Simulation summary

Task: estimate the CHGNet 0.3.0 (machine-learned potential) result for Cu.
Answer: V/N 11.8 A^3/atom
As measured, it has a volume of 11.81 Å³/atom (diffraction).

Task: estimate the MVS result for HfSnS₄ (space group C2/m).
Answer: calculated direct gap E_g,dir 1.737 eV

Task: estimate the r2SCAN result for Mo₄Ir₂PtAg (space group Pmm2) (+0.75% (001) biaxial strain).
Answer: V/N 15.3 A^3/atom

Task: estimate the rVV10 result for C₂₂F₁₄ (space group C2/m) (8 GPa) (remark: without LO-TO splitting).
Answer: highest optical phonon frequency at Γ 2282 cm⁻¹